Crystal & Space group & System & Theory & Remark & Result & expt. \\
\hline
AlGaZn$_2$La & - & (100) thin film, film thickness ca. 10 Å, Miller indices {100} in the underlying tetragonal lattice, Pb substitution at the outermost Al positions & HSE06 & - & work function 3.9 eV & - \\
rhombohedral CuPd & R$\bar{3}$m & - & HISS & - & density of states within about 0.4 eV of the Fermi level 0.268 states/eV per atom & - \\
tetragonal IrV$_7$ & I4/mmm & neutral vanadium antisite on the iridium site, simulation box of 32 atoms & r2SCAN & - & mean outward shift of the defect site's first shell of neighbours -0.016 Å; largest shift of a host atom 0.025 Å & - \\
tetragonal NiNb$_2$ & P4/nmm & - & vdW-DF3-opt2 & - & volume 15 Å³/atom & - \\
monoclinic MnCuSrTe$_3$ & P2$_1$/m & - & MACE-MPA-0 (machine-learned potential) & - & formation energy -0.7 eV/atom & - \\
tetragonal Mo$_2$NbTa$_3$ & P4/mmm & (110) surface plane, film thickness 4.5 Å & r2SCAN & - & density of states within about 0.2 eV of the Fermi level 1.205 states/eV per atom & - \\
orthorhombic Mo$_6$Ti & Fmmm & (100) surface plane, film thickness 4.7 Å & LDA & - & work function 4.2 eV & - \\
V2O5 & P-1 & - & LC-ωPBE & - & calculated band gap 8.6 eV & V2O5 (orthorhombic layered (Pmmn)): optical gap 2.3 eV (single crystal, 300 K, transmission EELS) \\
cubic Ni$_{20}$Fe$_3$B$_6$ & Fm$\bar{3}$m & - & optB86b-vdW & - & density of states within about 0.4 eV of the Fermi level 0.775 states/eV per atom; spin polarisation near the Fermi level -26.19 %; largest spin moment on one atom 3.042 μB & - \\
monoclinic MnCoS$_3$ & P2$_1$/m & (100) surface plane, film thickness 22.6 Å & PBEsol+DMFT & - & largest lasting moment of a d shell in the paramagnet 3.030 μB; largest instantaneous moment of a d shell 3.306 μB & - \\
BiIn3Sb2Te9 & P1 & neutral Bi-on-In antisite (site 3 of 3), 30-atom cell, from the pure elements & r²SCAN+rVV10 & doubtful: it includes the strain energy of another functional's geometry & formation energy 0.4 eV & - \\
ScNi2P2 & P-3m1 & neutral Ni-on-P antisite, 30-atom cell & r2SCAN & - & density of states within about 0.4 eV of the Fermi level 0.675 states/eV per atom & - \\
cubic Sc$_4$ZnMgSe$_8$ & F$\bar{4}$3m & - & HSE06 & doubtful: it includes the strain energy of another functional's geometry & energy of mixing from MgSc2Se4 and ZnSc2Se4 in the Fd-3m structure 1.313 meV/atom & - \\
hexagonal GaNiTi$_4$N$_2$ & P$\bar{6}$m2 & (11$\bar{2}$0) surface plane, film thickness 4.4 Å & PBEsol & - & work function 3.6 eV & - \\
hexagonal AgAu$_3$Pd$_3$ & P6$_3$/m & - & HSE06 & - & density of states within about 0.4 eV of the Fermi level 0.297 states/eV per atom & - \\
monoclinic Al$_5$Co$_6$Fe & C2/m & mercury dopant on an aluminum site (HgAl) (site 3 of 3), sublattice concentration 1/15 & PBEsol & - & substitution energy 2.8 eV & - \\
tetragonal Sn$_4$Ir$_4$In$_2$Ba & I$\bar{4}$2m & - & HSE06 & - & calculated smallest direct gap 0.605 eV & - \\
monoclinic GaIn$_2$Sb$_3$ & P2$_1$ & - & PBEsol & - & calculated gap between filled and empty levels 0.000 eV & - \\
rhombohedral Al$_4$CuNi$_2$ & R3m & - & vdW-DF2 & - & density of states within about 0.2 eV of the Fermi level 0.435 states/eV per atom & - \\
tetragonal CuAu$_8$ & I4/mmm & (001) surface plane, film thickness 5.9 Å & EAM (force field) & - & surface energy 1.3 J/m2 & - \\
K2WCl4Br2 & I4/m & neutral Cu interstitial, 36-atom cell & r2SCAN & - & largest shift of a host atom 0.616 Å & - \\
SnTe3 & P4/nmm & (101) surface, 8.3 Å film & PBEsol & - & calculated band gap 0.0 eV & - \\
rhombohedral NiPtSr$_2$O$_6$ & R$\bar{3}$ & neutral vacancy on the oxygen sublattice (VO), simulation box of 40 atoms & HSE06 & - & calculated widest gap near the Fermi level 0.614 eV; calculated gap between filled and empty levels 0.614 eV & - \\
orthorhombic Ba$_3$SiS$_3$O$_2$ & Cmm2 & - & r2SCAN & - & onset of strong absorption (10 per μm) 3.774 eV; reflectance at 589 nm 13.44 %; refractive index at 589 nm 2.158; extinction coefficient at 589 nm 0.000; refractive index at 193 nm 2.576; extinction coefficient at 193 nm 1.113 & - \\
cubic MnCr$_2$Ti & F$\bar{4}$3m & neutral manganese antisite on the chromium site (MnCr) (next to 4 Cr and 4 Mn), simulation box of 32 atoms & PBEsol & - & mean outward shift of the defect site's first shell of neighbours -0.006 Å; largest shift of a host atom 0.015 Å & - \\
tetragonal CaBaSb & P4/nmm & - & optB86b-vdW & - & density of states within about 0.2 eV of the Fermi level 1.664 states/eV per atom & - \\
Au2Sn & I4/mmm & - & r2SCAN & - & formation energy 0.0 eV/atom & - \\
trigonal Ga$_2$Cu$_2$ScY & P$\bar{3}$m1 & (11$\bar{2}$0) surface plane, film thickness 8.5 Å & optB88-vdW & - & density of states within about 0.2 eV of the Fermi level 0.777 states/eV per atom & - \\
triclinic Sn$_2$Ge$_5$Si$_9$ & P1 & neutral vacancy on the silicon sublattice (VSi) (site 4 of 9), pure-element reservoirs, 32-atom supercell & PET-OMat-S (machine-learned potential) & - & formation energy 1.3 eV & - \\
KCu2TaSe4 & Pm & neutral Ta-on-Cu antisite (site 2 of 2), 32-atom cell, from the pure elements & PBEsol & doubtful: it relaxed to a cell whose proportions differ from the given one's by over 8% & formation energy 1.6 eV & - \\
hexagonal Sc$_2$GeTe & P6$_3$/mmc & (11$\bar{2}$0) surface plane, film thickness 4.0 Å & LDA & - & calculated smallest direct gap 0.229 eV & - \\
Ti2NiZn5 & I4/mmm & (100) surface, 7.7 Å film & HSE06 & doubtful: it includes the strain energy of another functional's geometry & surface energy 1.3 J/m2 & - \\